Computed values

When monoclinic Ba2Cu3AgO4 (No. 12) (-1% strain applied along the [010] axis) is calculated with DFT (r2SCAN), the theoretical Eg is 1.90 eV. When chalcopyrite ZnSiSb2 is calculated with TASK, the theoretical Eg is 1.25 eV. We ran DD-r²SCANH on monoclinic Bi2OSe2 (No. 12) and found that its theoretical Eg is 1.55 eV. As measured, Cd0.2Zn0.8Se (alloy, zincblende, F-43m) has a band gap of 2.37 eV (film, 300 K, spectroscopic ellipsometry). We ran DFT (PBEsol) on rhombohedral CdZn4Se5 (No. 160) and found that its theoretical Eg is 0.81 eV. We ran M08-SO on triclinic LiFeCl6 (No. 2) and found that its theoretical Eg is 2.80 eV. We ran DFT (PBEsol) on LiNbSO6 (R3) (remark: doubtful: two programs disagree under PBEsol) and found that its theoretical Eg is 2.32 eV. Experimentally, LaOBr (P4/nmm) has an optical gap of 5.35 eV (powder, diffuse reflectance edge). We ran hybrid DFT (HSE06) on tetragonal lanthanum oxybromide (LaOBr) (No. 129) and found that its theoretical Eg is 5.23 eV. When Ti2Ta2SeS (Imma) is calculated with DFT (LDA), the theoretical Eg is 0.00 eV. We ran hybrid DFT (HSE06) on trigonal Ge3C (No. 156) ((10-10) plane strained biaxially by -2.4%) and found that its theoretical Eg is 0.00 eV. When tetragonal TaPd6Sb (No. 123) is calculated with optB88-vdW, the theoretical Eg is 0.00 eV. When tetragonal Sr2AlO3H (No. 107) ((110) plane strained biaxially by -1.5%) is calculated with r²SCAN+rVV10, the theoretical Eg is 4.28 eV. We ran DFT (LDA) on tetragonal barium tungstate (BaWO4) (No. 141) and found that its theoretical Eg is 4.42 eV. When rhombohedral Rb2BaSrI6 (No. 146) is calculated with hybrid DFT (HSE06), the theoretical Eg is 5.03 eV. We ran TASK on monoclinic YNbSe4 (No. 15) ((010) plane strained biaxially by +2%) and found that its theoretical Eg is 0.53 eV. When Ba2MgInAl6 (C222) is calculated with hybrid DFT (HSE06), the theoretical Eg is 0.00 eV. When rhombohedral HfSeH2 (No. 166) ((0001) plane strained biaxially by -2%) is calculated with HSE06+D3, the theoretical Eg is 1.08 eV.